formula & space group & case & method & remark & highest zone-center phonon frequency [cm⁻¹] & experiment \\
\hline
B₂FeInO₆ & R-3 & uniaxial strain ∥ [11-20]: +1% & HSE06 & not the ground state; without LO-TO splitting & 1253 & - \\
Rb2Ga2SiGe & P-6m2 & +3% biaxial strain in the (0001) plane & r²SCAN & without LO-TO splitting & 314 & - \\
BKLi₂P₂ & I4/mmm & - & PBEsol & without LO-TO splitting & 1132 & - \\
CsHgInBr6 & P312 & - & r²SCAN & without LO-TO splitting & 181 & - \\
Al₂CuPt₃ & P3m1 & - & PET-MAD-S 1.6 (machine-learned potential) & without LO-TO splitting & 424 & - \\
ordered Mg₁.₅Hg₀.₅MnS₃ & P3m1 & - & r²SCAN & not the ground state; without LO-TO splitting & 398 & - \\
In4AlN4Sb & R3m & - & PBEsol & without LO-TO splitting & 719 & - \\
NbPt₄ & I4/m & - & PBEsol & without LO-TO splitting & 180 & - \\
CoMo₃ & Immm & uniaxial strain ∥ [001]: +0.5% & EAM (force field) & without LO-TO splitting & 267 & - \\
AgCdCu & I4mm & - & HSE06 & without LO-TO splitting & 153 & - \\
ordered Mg₀.₈Zn₀.₂O & I4/m & ε_biax = +1.5% in the (100) plane & PBEsol & without LO-TO splitting & 522 & - \\
delta-AuSn & P63/mmc & +2% uniaxial strain along [1-100] & r²SCAN & doubtful: the k-mesh, or the interpolation on it, may be too coarse; without LO-TO splitting & 158 & - \\
ZnRh2In & Fm-3m & on the lattice of FeRh2In & MACE-MPA-0 (machine-learned potential) & without LO-TO splitting & 188 & - \\
ordered Sn₀.₁₂₅Ge₀.₆₂₅Si₀.₂₅ & Cmm2 & ε_biax = +1.5% in the (001) plane & r²SCAN & without LO-TO splitting & 378 & - \\
GeMgS₂ & R-3m & - & PET-OMat-S (machine-learned potential) & without LO-TO splitting & 264 & - \\
BrCl₃I₈ & P1 & ε_biax = -2.25% in the (100) plane & rVV10 & without LO-TO splitting & 287 & - \\
Hf₂Pt₃ & I4/mmm & - & r²SCAN & without LO-TO splitting & 174 & - \\
GeO₈P₂Sr & C2/m & uniaxial strain ∥ [010]: -0.5% & r²SCAN & without LO-TO splitting & 1210 & - \\
Ga₅InSSe₅ & Cm & P = 4 GPa & PET-OMAD-S+D3(BJ) (machine-learned potential) & without LO-TO splitting & 345 & - \\
CsIO₃ & Pmn2₁ & - & PBE0-1/3+SOC & without LO-TO splitting & 851 & - \\
Ge₂SnTe₃ & Cm & - & rev-vdW-DF2 & without LO-TO splitting & 147 & - \\
Cd3Hg2Zn3S8 & P3m1 & - & r²SCAN & without LO-TO splitting & 335 & - \\
2H-AlCuO₂ & - & - & r²SCAN & without LO-TO splitting & 862 & AlCuO2 (delafossite, R-3m): highest zone-centre phonon 767 cm⁻¹ (powder, Raman spectroscopy) \\
B₂CuMo₂ & Immm & - & MACE-MPA-0 (machine-learned potential) & without LO-TO splitting & 679 & - \\